Crystal & Symmetry & Case & Theory & Remark & Result & observed \\
\hline
Co$_3$Pd$_2$O$_7$ & P3 & - & r2SCAN & - & ΔH$_f$ -0.96 eV/atom & - \\
Ga$_2$SiS$_5$ & I222 & - & r2SCAN+rVV10 & - & calculated energy gap 2.21 eV & - \\
dirhodium trisulfide & R-3 & - & r2SCAN & - & ρ$_{calc}$ 5.77 g/cc; signed distance to the hull of all other phases (positive above) 73 meV atom⁻¹; E$_{coh}$ per atom 4.48 eV/atom & Rh2S3 (Pbcn): density 6.4 g/cm³ (298 K), cohesive energy 4.61 eV per atom \\
MgRu5 & Cmcm & - & r2SCAN & - & ρ$_{calc}$ 10.09 g/cc; signed distance to the hull of all other phases (positive above) 86 meV atom⁻¹; E$_{coh}$ per atom 5.48 eV/atom; DOS at E$_F$ 0.72 per eV per atom & - \\
Y$_2$Cu$_2$O$_5$ & P4$_2$/m & - & r2SCAN+U & - & mean atomic volume 11.9 Å³ per atom & Y2Cu2O5 (Pna21): volume 13.07 Å³/atom (diffraction) \\
Cu3Au-type Mn$_3$Sb & - & - & r2SCAN & - & mean atomic volume 16.3 Å³ per atom & - \\
SrFe$_2$SiO$_5$ & P2$_1$/c & - & r2SCAN+U & - & ΔH$_f$ -2.48 eV/atom & - \\
Li$_3$ZnGaS$_4$ & P1 & without spin polarization & r2SCAN & - & ΔH$_f$ -1.20 eV/atom & - \\
Cu$_{12}$Fe$_{17}$RuO$_{40}$ & C2/m & - & r2SCAN & - & ρ$_{calc}$ 5.55 g/cc; signed distance to the hull of all other phases (positive above) 36 meV atom⁻¹; E$_{coh}$ per atom 4.82 eV/atom & - \\
BaCrS$_2$ & P4/nmm & (110) surface plane & r2SCAN & - & surface energy γ 0.59 J m⁻² & - \\
SrNiAg & Pnma & - & r2SCAN & - & ρ$_{calc}$ 6.43 g/cc; signed distance to the hull of all other phases (positive above) 237 meV atom⁻¹; E$_{coh}$ per atom 3.06 eV/atom; DOS at E$_F$ 0.52 per eV per atom & - \\
Mn$_{11}$Pb$_2$As$_6$ & P4mm & - & r2SCAN & the magnetic order is undecided & net magnetization 0.20 Bohr magnetons per atom & - \\
BiVSiO$_6$ & P2$_1$/c & - & r2SCAN+rVV10 & - & ΔH$_f$ -2.35 eV/atom & - \\
Be$_4$SiO$_3$N$_2$ & Cmc2$_1$ & - & r2SCAN & - & mean atomic volume 7.6 Å³ per atom & - \\
Rb$_2$MgHfO$_4$ & Pnnm & - & r2SCAN & - & mean atomic volume 14.6 Å³ per atom & - \\
Mn$_2$AlGe$_2$ & P2$_1$/m & - & r2SCAN & - & calculated energy gap 0.00 eV & - \\
SrSiO3 & P4/mnc & no spin & r2SCAN & - & ρ$_{calc}$ 3.46 g/cc; E$_{coh}$ per atom 6.16 eV/atom & SrSiO3 (hexagonal SrSiO3): density 3.65 g/cm³ (single crystal) \\
FeCoGa & P-3m1 & - & r2SCAN & - & net magnetization 1.31 Bohr magnetons per atom & - \\
RuV2O5 & P-1 & - & r2SCAN+U & - & mean atomic volume 10.3 Å³ per atom & - \\
Cu$_3$Pd(P$_2$O$_7$)$_2$ & P-1 & - & r2SCAN+rVV10 & - & ρ$_{calc}$ 4.19 g/cc; signed distance to the hull of all other phases (positive above) 10 meV atom⁻¹; E$_{coh}$ per atom 5.02 eV/atom & - \\
NaFe$_4$N$_4$ & I4/m & - & PBEsol & - & max. atomic moment 1.14 μ_B; volume magnetization μ$_{0M}$ 0.00 T; absolute value of the spin polarization at E$_F$ 0.00 %; lowest energy among non-FM spin configurations, referenced to FM -26 meV per magnetic atom & - \\
TiPd$_2$Zn & Fm-3m & - & PBEsol & - & net magnetization 0.00 Bohr magnetons per atom & - \\
Ba$_2$TeF$_2$ & I4/mmm & - & r2SCAN+rVV10 & - & B$_0$ 45 GPa & - \\
YC & I4/mmm & - & r2SCAN+rVV10 & - & calculated energy gap 0.00 eV & - \\
Fe$_{11}$O$_{16}$ & Cc & - & r2SCAN+U & - & calculated minimum direct band gap 0.83 eV & - \\
GeSe2S & Cc & - & HSE06 with spin-orbit coupling & - & calculated energy gap 2.25 eV & - \\
RhSCl & P3m1 & - & r2SCAN & - & calculated energy gap 1.62 eV & - \\
ordered Ga$_{0.625}$Al$_{0.375}$As & P-4 & - & r2SCAN & - & B$_0$ 74 GPa & - \\
Mg$_3$InN$_3$ & Pnma & - & r2SCAN & - & mean atomic volume 12.9 Å³ per atom & - \\
Cs4Sb2IBrCl10 & Cmmm & (110) surface & r2SCAN & - & surface energy γ 0.11 J m⁻² & - \\
MnTaNb$_2$S$_6$ & P6$_3$22 & - & r2SCAN+rVV10 & - & mean atomic volume 18.1 Å³ per atom & - \\
Ti$_5$V$_{14}$O$_{24}$ & P-3m1 & - & r2SCAN+U & - & shear modulus μ 71 GPa; Young's modulus (Y) 188 GPa & - \\